Simulation summary

At the EV93 level, MgCo2 in Fd-3m (spins parallel) shows a DOS near EF (about ±0.2 eV) of 1.020 states/eV per atom, a spin polarization around the Fermi energy of -70.20 % and a largest single-site spin moment (m_max) of 1.583 μ_B.

According to MACE-MPA-0 (machine-learned potential), Rh8FeCo in Cmmm has an E_f of 0.01 eV/atom.

At the HSE06 level, In2Ga3N5 in Cm shows a mean distance d_avg of the 4 nearest atoms from the N site of 2.036 Å.

At the r²SCAN+D3(BJ) level, AuSbS2 in Pnma shows an absorption edge at α = 10 μm⁻¹ of 1.688 eV, a R at 589 nm of 45.10 %, a real part of the complex refractive index at 589 nm of 4.574, an imaginary refractive index (589 nm) of 1.502, a real part of the complex refractive index at 193 nm of 1.757 and an imaginary refractive index (193 nm) of 1.876.

At the r2SCAN level, HfMn2Ni9 in I4/mmm (I4/mmm-type order, 67% pairs of dissimilar atoms) shows a DOS near EF (about ±0.4 eV) of 0.581 states/eV per atom, a spin polarization around the Fermi energy of -26.80 %, a largest single-site spin moment (m_max) of 3.721 μ_B and an E − E(P4/mmm ordering) of 14.66 meV/atom.

At the r²SCAN+D3(BJ) level, C20H14N2 in P-1 (at 1 GPa) shows a calculated band gap of 2.09 eV.

According to r2SCAN, GaSb (-2.4% equibiaxial strain in (001), other strain components zero) has an energy relative to the unstrained structure of 14.07 meV/atom and a half-trace of the in-plane stress tensor (compression negative) of -3.337 GPa.

At the MS1 level, Zn2AuAl in P4/mmm shows a calculated band gap of 0.00 eV.

According to r²SCAN+D3(BJ), Sb2Sc2Se3Te3 in R3m (-1.5% equibiaxial strain in (0001), other strain components zero) has an energy relative to the unstrained structure of 4.738 meV/atom and a half-trace of the in-plane stress tensor (compression negative) of -1.806 GPa.

According to rVV10, HfSnPt2S8 in P2/m ((001)-plane biaxial strain: +2%) has a volume per atom of 21.5 Å^3/atom.

At the r2SCAN level, CdPt4PdSb in P4/mmm shows an E_f of -0.34 eV/atom.

At the PBEsol level, Ba2YNbO6 in Fm-3m (ε_[111] = +0.5%, uniaxial) shows a unit cell dimension a of 8.412 Å, a crystal density of 6.166 g/cc, an avg. NN distance rNN of 2.207 Å, a distance from oxygen to the closest atom in its first coordination shell of 1.988 Å, a longest O–X distance (X = first-shell neighbor) of 2.217 Å and an average strain perpendicular to the loading direction of -0.153 %. Measurements on unstrained Ba2YNbO6 (Fm-3m) find a = 8.434 Å (295 K, powder XRD). Measurements on unstrained Ba2YNbO6 (Fm-3m) find a density of 6.11 g/cm³.

At the r²SCAN+D3(BJ) level, AlGaS2 in Cm shows a hole conductivity effective mass (directional harmonic mean) of 0.577 m_0.

According to rev-vdW-DF2, C10H16N4O4 in P21/c (under an applied pressure of 3 GPa) has a volume per atom of 8.3 Å^3/atom. Experimentally, C10H16N4O4 (P21/c) at ambient pressure has a volume of 9.47 Å³/atom (100 K, diffraction).

According to PBEsol, LuZrNO2 in Imma has an E_f of -2.71 eV/atom.

At the HSE06 level, Pb4ZnS5 in R-3m shows a calculated band gap of 0.64 eV.